the fluorite-type NiSi2(111) surface (t_film = 9.3 Å) was studied in GGA-PBE, where its electron work function equals 4.4 eV. In experiments on NiSi2 (Fm-3m), the work function is 5.03 eV. Within r2SCAN+SOC, the LaPt2Si2(110) surface [P4/nmm] (t_film = 8.5 Å) is found to have an electron work function of 4.0 eV. Within GGA-PBE, the NbW(010) surface [Cmmm] (t_film = 13.5 Å) is found to have an electron work function of 4.6 eV. Within GGA-PBE, a neutral vacancy on the W sublattice (V_W) in a sheet of WSeTe (cell size N_atoms = 36) (remark: doubtful) is found to have an electron work function of 4.8 eV. Within GGA-PBE, the L12-ordered Fe3Pt(111) surface (t_film = 4.3 Å) is found to have an electron work function of 4.8 eV. the ordered RuGe0.5Si0.5(100) surface [P2_1] (t_film = 19.2 Å) was studied in RPBE, where its electron work function equals 4.5 eV. Within r2SCAN meta-GGA, the CoNiSi2(010) surface [Pmc2_1] (t_film = 17.5 Å) is found to have an electron work function of 4.2 eV. Within GGA-PBE, the Na2CdPb(110) surface [F-43m] (t_film = 8.0 Å) is found to have an electron work function of 3.2 eV. A sheet of HfSnS2Se2 [P2/m] (1 layer) was studied in DFT-LDA, where its electron work function equals 6.3 eV. A (11-20) film of Ca2N (thickness of about 9 Å, with substitution of the outermost Ca by Sr) was studied in GGA-PBEsol, where its electron work function equals 2.3 eV. Within rev-vdW-DF2, the (110) surface of rock-salt LaSe [Fm-3m] (12.8 Å film) is found to have an electron work function of 2.8 eV. Within r2SCAN meta-GGA, the TaMoO4(001) surface [P2_1/c] (t_film = 5.0 Å) is found to have an electron work function of 5.2 eV. Within GGA-PBE, the CuCrSe2(11-20) surface [R3m] (t_film = 3.6 Å) is found to have an electron work function of 4.6 eV. A (001) film of AuGa (thickness t ≈ 13 Å) was studied in GGA-PBE, where its electron work function equals 4.3 eV. Within r2SCAN+rVV10, the (010) surface of FeB4 [Pnnm] (7.9 Å film) (remark: doubtful) is found to have an electron work function of 5.7 eV. Within rev-vdW-DF2, a sheet of graphite (C) [P63/mmc] (3 layers) (remark: doubtful) is found to have an electron work function of 4.5 eV. In experiments on C (graphene monolayer, P63/mmc), the work function is 4.4 eV (monolayer, UPS). The (100) surface of Hf2Ta3 [C2/m] (6.9 Å film) was studied in rev-vdW-DF2, where its electron work function equals 3.5 eV. A (100) film of TaAs (thickness t ≈ 9 Å) was studied in RPBE, where its electron work function equals 4.4 eV. Within DFT-LDA, a sheet of 1T-TiSe2 [P-3m1] (2 layers) is found to have an electron work function of 5.6 eV. Within GGA-PBEsol, the rutile WO2(001) surface (t_film = 6.7 Å) is found to have an electron work function of 4.0 eV. When WO2 (P21/c) is measured, the work function is 4.95 eV. Within GGA-PBE, a (110) film of MnO (about 9 Å thick, with Fe for the outermost Mn) is found to have an electron work function of 3.8 eV. the Co2NiSi6(100) surface [Immm] (t_film = 3.8 Å) was studied in GGA-PBEsol, where its electron work function equals 4.8 eV. A (100) film of VO2 (thickness of about 9 Å, with substitution of the outermost O by Se) was studied in PBE+U, where its electron work function equals 5.5 eV. Within GGA-PBEsol, a (10-10) film of TaN (about 8 Å thick, with V for the outermost Ta) is found to have an electron work function of 3.3 eV.